Ta5W4B2 in Cmmm was studied in r²SCAN, where its shear modulus equals 115 GPa and its Young's modulus equals 303 GPa.
tetragonal Mg$_3$Ga$_2$P$_4$ in I-42m was studied in r²SCAN, where its shear modulus equals 43 GPa and its Young's modulus equals 105 GPa.
Within r²SCAN, rhombohedral ZnSiF$_6$ in R-3 is found to have a shear modulus of 39 GPa and a Young's modulus of 88 GPa.
Within r²SCAN, L12 MnNi$_3$ is found to have a shear modulus of 100 GPa and a Young's modulus of 256 GPa.
triclinic NaBiW$_2$O$_8$ in P-1 was studied in r2SCAN+rVV10, where its shear modulus equals 32 GPa and its Young's modulus equals 83 GPa.
WZ AlAs was studied in r2SCAN+rVV10, where its shear modulus equals 43 GPa and its Young's modulus equals 109 GPa. Experiment gives AlAs (F-43m) a shear modulus of 44 GPa and a Young's modulus of 116 GPa.
tetragonal Ho$_2$Fe$_3$Si$_5$ in P4/mnc was studied in r²SCAN, where its shear modulus equals 108 GPa and its Young's modulus equals 258 GPa.
Rb2RuAs2 in Ibam was studied in r²SCAN, where its shear modulus equals 8 GPa and its Young's modulus equals 21 GPa.
In2BiTe in P4/mmm was studied in PBEsol, where its shear modulus equals 21 GPa and its Young's modulus equals 56 GPa.
Within r2SCAN+rVV10, trigonal Tl$_3$Ge$_3$S$_2$ in P-3m1 is found to have a shear modulus of 19 GPa and a Young's modulus of 47 GPa.
Within r²SCAN, BaLa4Ti4O15 in P-3 is found to have a shear modulus of 69 GPa and a Young's modulus of 179 GPa.
BaZn2N2 in I41/amd was studied in r²SCAN, where its shear modulus equals 26 GPa and its Young's modulus equals 69 GPa.
rhombohedral Bi$_2$Ir$_2$Te$_3$ in R-3m was studied in r2SCAN+D4, where its shear modulus equals 15 GPa and its Young's modulus equals 41 GPa.
Within r2SCAN+rVV10, AgInAl4Te8 in C2 is found to have a shear modulus of 18 GPa and a Young's modulus of 46 GPa.
WRe2N in P-6m2 was studied in PBEsol, where its shear modulus equals 207 GPa and its Young's modulus equals 529 GPa.
Within r²SCAN, SrSn2Bi in P4/mmm is found to have a shear modulus of 17 GPa and a Young's modulus of 44 GPa.
trigonal Tb$_8$P$_2$S$_7$ in P-31m was studied in r²SCAN, where its shear modulus equals 54 GPa and its Young's modulus equals 134 GPa.
monoclinic CuSeCl$_5$ in C2 was studied in r2SCAN+U+rVV10, where its shear modulus equals 11 GPa and its Young's modulus equals 27 GPa.
Within r2SCAN+rVV10, sulvanite-type Cu$_3$TaTe$_4$ is found to have a shear modulus of 25 GPa and a Young's modulus of 62 GPa.
Within r²SCAN, Ti$_2$TlC MAX phase is found to have a shear modulus of 96 GPa and a Young's modulus of 234 GPa.
Within r2SCAN+rVV10, orthorhombic Cd$_2$AsI in Pmn2$_1$ is found to have a shear modulus of 8 GPa and a Young's modulus of 21 GPa.
Pb2MgWO6 in Pnma was studied in r²SCAN, where its shear modulus equals 59 GPa and its Young's modulus equals 147 GPa.
tetragonal SrNiBN in P4/nmm was studied in r²SCAN, where its shear modulus equals 63 GPa and its Young's modulus equals 160 GPa.
Within r²SCAN, cubic ZnBe$_3$Te$_4$ in P-43m is found to have a shear modulus of 37 GPa and a Young's modulus of 90 GPa.
monoclinic Ag$_2$In$_2$TeS$_3$ in C2 was studied in r2SCAN+rVV10, where its shear modulus equals 13 GPa and its Young's modulus equals 37 GPa.
tetragonal Mg$_3$As$_2$ in P4$_2$/nmc was studied in r2SCAN+rVV10, where its shear modulus equals 25 GPa and its Young's modulus equals 66 GPa.
triclinic (NO)(PF$_6$) in P-1 was studied in r2SCAN+rVV10, where its shear modulus equals 11 GPa and its Young's modulus equals 29 GPa.
Within r2SCAN+rVV10, Mg3Sn6As8 in P4332 is found to have a shear modulus of 21 GPa and a Young's modulus of 53 GPa.
trigonal Sr$_3$LaAgMn$_2$O$_9$ in P3 was studied in r2SCAN+U, where its shear modulus equals 60 GPa and its Young's modulus equals 154 GPa.
monoclinic Gd$_2$O$_3$ in C2/m was studied in r²SCAN, where its shear modulus equals 62 GPa and its Young's modulus equals 162 GPa. Experimentally, it has a shear modulus of 58.8 GPa (polycrystal, room-temperature moduli extrapolated linearly to zero porosity) and a Young's modulus of 157 GPa (powder, sonic resonance).
L12 LaSn$_3$ in Pm-3m was studied in r2SCAN+rVV10, where its shear modulus equals 27 GPa and its Young's modulus equals 71 GPa. In experiments on it, the Young's modulus is 64 GPa (nanoindentation).
Within r²SCAN, rhombohedral Cu$_4$Ge$_3$O$_8$ in R-3m is found to have a shear modulus of 70 GPa and a Young's modulus of 184 GPa.